{"compound": "trigonal Ba3NaO9Ta2", "space_group": "#164", "system": "shear strain of +5.4% between the [1-100] and [11-20] directions", "method": "HSE06 hybrid DFT", "theoretical band gap Eg [eV]": 0.00}
{"compound": "tetragonal AuCuPd6", "space_group": "#123", "method": "WC", "theoretical band gap Eg [eV]": 0.00}
{"compound": "triclinic Cu2GeHgSe2Te2", "space_group": "#1", "method": "HSE06 hybrid DFT", "theoretical band gap Eg [eV]": 0.29}
{"compound": "monoclinic C2O4Pb", "space_group": "#15", "method": "SCAN", "theoretical band gap Eg [eV]": 3.19}
{"compound": "orthorhombic Cu4HfSi4Ti2", "space_group": "#44", "system": "+1% biaxial strain parallel to (010)", "method": "r2SCAN meta-GGA", "theoretical band gap Eg [eV]": 0.00}
{"compound": "rhombohedral In7Te10", "space_group": "#155", "system": "at 4.5 gigapascals", "method": "GW (G0W0 from r²SCAN)", "theoretical band gap Eg [eV]": 1.64}
{"compound": "monoclinic AlAs7Ga6InSb", "space_group": "#8", "system": "uniaxial strain ε = -1.5% along [001]", "method": "HSE06 hybrid DFT", "theoretical band gap Eg [eV]": 1.12}
{"compound": "trigonal O2Zr", "space_group": "#152", "measured": "O2Zr (phase not stated): band gap = 5.8 eV (gate oxide)", "method": "WC", "theoretical band gap Eg [eV]": 4.63}
{"compound": "tetragonal Au2GaInS4", "space_group": "#121", "method": "HSE06 hybrid DFT", "theoretical band gap Eg [eV]": 0.49}
{"compound": "Ta2Ru7Co", "space_group": "P3m1", "method": "HSEsol", "theoretical band gap Eg [eV]": 0.00}
{"compound": "Ba2Sc2Sn2O", "space_group": "I4/mmm", "system": "on the lattice of Ba2Y2Sn2O", "method": "DFT (PBEsol)", "theoretical band gap Eg [eV]": 0.00}
{"compound": "PtSi4", "space_group": "Ccce", "system": "at 7.5 GPa", "method": "HSE06 hybrid DFT", "theoretical band gap Eg [eV]": 0.00}
{"compound": "monoclinic Fe6PdPt", "space_group": "#12", "system": "C2/m ordered phase", "method": "r2SCAN meta-GGA", "remark": "doubtful: it relaxed to a cell whose proportions differ from the given one's by over 8%", "theoretical band gap Eg [eV]": 0.00}
{"compound": "trigonal Pb5S3SnTe3", "space_group": "#156", "system": "uniaxial strain ε = +2.4% along [0001]", "method": "HSE06 hybrid DFT", "theoretical band gap Eg [eV]": 0.68}
{"compound": "cubic GaPdV6", "space_group": "#200", "system": "cell parameters taken from Cr6PdGa", "method": "AM05", "theoretical band gap Eg [eV]": 0.00}
{"compound": "monoclinic ordered Hf0.5Zr0.5Ag4", "space_group": "#12", "system": "+3.6% strain along the [100] axis, no transverse cell relaxation", "method": "r2SCAN meta-GGA", "theoretical band gap Eg [eV]": 0.00}
{"compound": "trigonal O6RuSrTe", "space_group": "#149", "system": "-2.25% equibiaxial strain in (0001), other strain components zero", "method": "HSE06 hybrid DFT", "theoretical band gap Eg [eV]": 1.84}
{"compound": "monoclinic Si8TaW3", "space_group": "#12", "system": "shear strain of +3.6% between the [001] and [010] directions", "method": "r2SCAN meta-GGA", "theoretical band gap Eg [eV]": 0.00}
{"compound": "trigonal Ga3InN3Sb", "space_group": "#156", "method": "HSE06 hybrid DFT", "theoretical band gap Eg [eV]": 0.00}
{"compound": "Be8HfTi3", "space_group": "Fmmm", "method": "PBEsol+SOC", "theoretical band gap Eg [eV]": 0.00}
{"compound": "tetragonal Au5PbZn4", "space_group": "#123", "method": "WC", "theoretical band gap Eg [eV]": 0.00}
{"compound": "trigonal Ag3Au3CuIn5", "space_group": "#156", "method": "WC", "theoretical band gap Eg [eV]": 0.00}
{"compound": "BaVO3", "space_group": "Pm-3m", "system": "+1.5% uniaxial strain along [111]", "method": "DFT-LDA", "theoretical band gap Eg [eV]": 0.00}
{"compound": "Cs2NaScCl6", "space_group": "P4/mmm", "system": "P4/mmm order with 33% unlike pairs", "method": "r²SCANh", "theoretical band gap Eg [eV]": 2.83}
{"compound": "Ge2SSe", "space_group": "Pmn21", "measured": "Ge2SSe (alloy, Pnma): band gap = 1.38 eV (polarised absorption and photoreflectance)", "method": "r2SCAN meta-GGA", "theoretical band gap Eg [eV]": 1.19}
{"compound": "hexagonal CdCsSb", "space_group": "#186", "method": "HSE06 hybrid DFT", "theoretical band gap Eg [eV]": 0.37}
{"compound": "tetragonal Ag2CaSi2", "space_group": "#139", "system": "+2.4% equibiaxial strain in (100), other strain components zero", "method": "DFT (PBEsol)", "theoretical band gap Eg [eV]": 0.00}
{"compound": "layered perovskite Sr2RuO4", "space_group": "I4/mmm", "system": "at 10 GPa", "method": "PBEsol+DMFT", "theoretical band gap Eg [eV]": 0.00}
{"compound": "orthorhombic PbPt10Si", "space_group": "#47", "method": "HSE06 hybrid DFT", "theoretical band gap Eg [eV]": 0.00}
{"compound": "orthorhombic Al3As2GaP2", "space_group": "#38", "system": "-1.6% biaxial strain parallel to (010)", "method": "HSE06 hybrid DFT", "theoretical band gap Eg [eV]": 1.79}
{"compound": "monoclinic ordered GaTe0.25Se0.75", "space_group": "#8", "system": "uniaxial strain ε = +1.6% along [010]", "method": "HSE06+D3(BJ)", "theoretical band gap Eg [eV]": 1.42}
{"compound": "CuInNiSn2", "space_group": "P3m1", "method": "PBEsol+DMFT", "theoretical band gap Eg [eV]": 0.00}